Calculated properties

[DFT-PBE] TaNbCo4 (P-6m2, hexagonal), FM (remark: doubtful): total magnetic moment per atom = 0.31 μ_B/atom
[DFT-PBEsol] HfTaSiO6 (Imm2, orthorhombic): formation energy from the elements = -2.64 eV atom⁻¹
[DFT-PBEsol] Al3InN4 (Pm-3m, cubic), uniaxially strained by -3% along [110]: calculated energy band gap = 1.97 eV
[RPBE] Ni (Fm-3m, cubic), spin polarization neglected: isotropically averaged Drude plasma energy = 6.024 eV, direction-averaged resistivity scaling figure of merit (ρ0λ) = 3.199 10⁻¹⁶ Ω m², ΔE relative to the ferromagnetic (FM) start = 62.37 meV per Ni atom; vs observed: Ni (Fm-3m): plasma energy 4.9 eV, product of resistivity and mean free path 18.3 10⁻¹⁶ Ω m² (film, 295 K, by Fuchs' model, Fuchs-Sondheimer fit of resistivity against thickness)
[MACE-MPA-0 (machine-learned potential)] Al4SeS3 (P-6m2, hexagonal) (remark: doubtful: it includes the strain energy of another functional's geometry): ΔE relative to the P3m1 configuration = -1.048 meV per atom
[rev-vdW-DF2] Ge2SbAsTe5 (P3m1), -2.4% uniaxial strain along [1-100]: a-axis length = 4.142 angstrom, c-axis lattice parameter = 17.05 angstrom, theoretical density = 6.333 g/cm3, mean nearest-neighbour (NN) spacing = 2.922 angstrom, distance from antimony to the closest atom in its first coordination shell = 2.996 angstrom, distance from Sb to its farthest first-shell neighbor = 3.180 angstrom
[DFT-r2SCAN] MoSeTe, nanosheet (remark: doubtful): EA = 4.40 eV
[MACE-MPA-0+D3(BJ) (machine-learned potential)] HfSSe (P3m1, trigonal): C44 = 9.99 GPa, νH = 0.217